{"formula": "Ga₇P₄As₃", "sg": "R3", "case": "+1% biaxial strain in the (0001) plane, other dimensions held", "xc": "HSE06@PBE", "theoretical direct gap E_g,dir [eV]": 1.885}
{"formula": "TiC", "sg": "P6₃mc", "xc": "DFT (r2SCAN)", "E_form [eV atom⁻¹]": -0.51, "experiment": "TiC (cubic face-centered, Fm-3m): formation enthalpy = -43.9 kcal/mol"}
{"formula": "Mo₃WS₅Se₃", "sg": "P3m1", "case": "+1.6% biaxial strain in the (0001) plane, other dimensions held", "xc": "GFN1-xTB (tight binding)", "remark": "doubtful: it relaxed to a cell whose proportions differ from the given one's by over 8%", "theoretical direct gap E_g,dir [eV]": 0.727}
{"formula": "BaCaHfZrO₆", "sg": "I4̄", "case": "+1% biaxial strain in the (100) plane", "xc": "DFT-PBEsol", "theoretical direct gap E_g,dir [eV]": 3.797}
{"formula": "CrPS4", "case": "sheet", "xc": "PBE+U", "maximum spin magnetic moment on a single atom [μ_B]": 2.859}
{"formula": "ZrGeO₄", "sg": "I4̄m2", "xc": "mBJ", "remark": "doubtful", "effective mass of electrons [mₑ]": 0.67}
{"formula": "Sb₂SeTe₂", "case": "2D sheet, -0.75% uniaxial strain along a shortest lattice vector", "xc": "WC", "effective mass of electrons [mₑ]": 0.10}
{"formula": "jadeite (NaAlSi2O6)", "sg": "C2/c", "case": "-0.75% biaxial strain in the (001) plane", "xc": "DFT-PBE", "cell volume per atom [Å3/atom]": 10.3, "experiment": "unstrained NaAlSi2O6 (C2/c): volume = 10.05 Å³/atom (297 K, diffraction)"}
{"formula": "α-PbO2-type SnO2", "sg": "Pbcn", "xc": "HSE06@PBE", "theoretical energy gap [eV]": 3.03, "experiment": "SnO2 (Pbcn): band gap = 3.74 eV (film, optical transmission)"}
{"formula": "CoNi₃Si₈", "sg": "Cmmm", "case": "+3% uniaxial strain along [010]", "xc": "PET-MAD-S 1.6 (machine-learned potential)", "cell volume per atom [Å3/atom]": 12.9}
{"formula": "ordered Pb₃P₀.₅As₁.₅", "sg": "R3̄m", "case": "+1% biaxial strain in the (0001) plane", "xc": "DFT-PBE", "cell volume per atom [Å3/atom]": 34.2}
{"formula": "Zn₃InGaO₆", "sg": "R3m", "xc": "DFT-PBE", "lattice parameter a [Å]": 3.339, "lattice parameter c [Å]": 42.05, "calculated density [g cm⁻³]": 5.849, "average nearest-neighbor distance [Å]": 2.003, "minimum first-shell coordination distance d_min of O [Å]": 1.928, "longest O–neighbour distance in the first coordination sphere [Å]": 2.219}
{"formula": "SnMoS₄", "case": "2D sheet", "xc": "SevenNet-l3i5 (machine-learned potential)", "E_form [eV atom⁻¹]": -0.39}
{"formula": "2H-GaAs", "case": "+0.75% uniaxial strain along [0001]", "xc": "GW (G0W0@PBE)", "theoretical direct gap E_g,dir [eV]": 1.095, "experiment": "unstrained GaAs (cubic, F-43m): band gap = 1.42 eV (direct)"}
{"formula": "NiAl₂", "sg": "P2₁/m", "case": "+3.38% shear strain between [100] and [010]", "xc": "DFT (r2SCAN)", "electronic DOS in a window of about ±0.2 eV centered on the Fermi energy [states/eV per atom]": 0.413}
{"formula": "LaSc₂BiO₆", "sg": "R3", "xc": "r²SCAN+D3(BJ)-ATM", "E_form [eV atom⁻¹]": -3.22}